Al2SeS, sheet | PBE | hole mass (harmonic mean over directions): 2.454 m_e | mean in-plane Young's modulus of the sheet: 73.69 N/m
tetragonal TiZrHf2S8 [P-42m, no. 111], at 7.5 GPa | LDA (remark: doubtful) | hole mass (harmonic mean over directions): 0.748 m_e
CsYCdSe3 [Cmcm], +3.6% shear strain between [010] and [001] | LDA | hole mass (harmonic mean over directions): 0.414 m_e | energy relative to the unstrained cell: 1.389 meV/atom | shear stress: 0.432 GPa
Pb2SnTiO6 [Pmm2], +1.6% biaxial strain in the (001) plane, other dimensions held | LDA (remark: doubtful) | hole mass (harmonic mean over directions): 0.689 m_e
monoclinic ordered MoSe1.75Te0.25 [Pm, no. 6], +1.5% biaxial strain in the (001) plane | GFN1-xTB (tight binding) (remark: doubtful: it relaxed to a cell whose proportions differ from the given one's by over 8%) | hole mass (harmonic mean over directions): 1.201 m_e | energy relative to the unstrained cell: 3.993 meV/atom | mean in-plane stress, positive in tension: 2.059 GPa
orthorhombic ordered CsCl0.25Br0.75 [Cmmm, no. 65], -0.5% biaxial strain in the (001) plane | PBE (remark: doubtful) | hole mass (harmonic mean over directions): 1.685 m_e
orthorhombic TlAgTe [Pnma, no. 62] | PBE (remark: doubtful) | hole mass (harmonic mean over directions): 0.559 m_e
orthorhombic InCsSeTe [Fmmm, no. 69] | PBEsol | hole mass (harmonic mean over directions): 0.484 m_e
monoclinic ZnN4H8Br2 [C2/m, no. 12], +2% biaxial strain in the (001) plane, other dimensions held | r2SCAN (remark: doubtful) | hole mass (harmonic mean over directions): 1.456 m_e
SnS2, nanosheet | PBE+SOC | hole mass (harmonic mean over directions): 0.858 m_e
tetragonal Sn2PbSrO6 [I-42m, no. 121] | vdW-DF2 | hole mass (harmonic mean over directions): 1.504 m_e
tetragonal TiAl2PbO6 [I-42m, no. 121] | AM05 (remark: doubtful) | hole mass (harmonic mean over directions): 0.841 m_e
WMo3S12 [Pm] | LDA | hole mass (harmonic mean over directions): 1.044 m_e
cubic Sc2CdO4 [Fd-3m, no. 227] | WC (remark: doubtful) | hole mass (harmonic mean over directions): 0.870 m_e
MoS2 [R3m], on the lattice of MoSe2 | LDA | hole mass (harmonic mean over directions): 0.725 m_e [experiment: unstrained MoS2 (2H, P63/mmc): hole mass = 0.8 m_e (in the basal plane, 20 K, ARPES)]
rhombohedral TiMg2GeO6 [R3, no. 146], -0.8% uniaxial strain along [0001] | PBEsol | hole mass (harmonic mean over directions): 1.602 m_e | energy relative to the unstrained cell: 0.547 meV/atom | uniaxial stress, positive in tension: -1.897 GPa
Ge2HfN4 [Pm], +4.5% biaxial strain in the (010) plane | PBE (remark: doubtful) | hole mass (harmonic mean over directions): 1.458 m_e
Sr3Hf2SnO9 [P-3m1] | WC | hole mass (harmonic mean over directions): 1.176 m_e
tetragonal Au2CaO4 [I41/a, no. 88], on the lattice of SrAu2O4 | r2SCAN (remark: doubtful) | hole mass (harmonic mean over directions): 2.259 m_e
trigonal SnO2 [P3221, no. 154] | r2SCAN (remark: doubtful) | hole mass (harmonic mean over directions): 3.785 m_e
KF [Fm-3m], +2% uniaxial strain along [001], other dimensions held | r²SCAN+D3(BJ)-ATM (remark: doubtful) | hole mass (harmonic mean over directions): 2.860 m_e
monoclinic Zn2HgCd3S6 [Cm, no. 8], +2.4% uniaxial strain along [100] | PBE | hole mass (harmonic mean over directions): 0.317 m_e | energy relative to the unstrained cell: 2.404 meV/atom | uniaxial stress, positive in tension: 1.414 GPa
hexagonal GaB5N6 [P-62m, no. 189], -2.4% biaxial strain in the (11-20) plane, other dimensions held | GFN1-xTB (tight binding) (remark: doubtful: it relaxed to a cell whose proportions differ from the given one's by over 8%) | hole mass (harmonic mean over directions): 1.158 m_e | energy relative to the unstrained cell: 12.91 meV/atom | mean in-plane stress, positive in tension: -8.519 GPa
orthorhombic ZnMg3S3Se [Pmm2, no. 25], -2% biaxial strain in the (001) plane | GLLB-SC (remark: doubtful) | hole mass (harmonic mean over directions): 0.938 m_e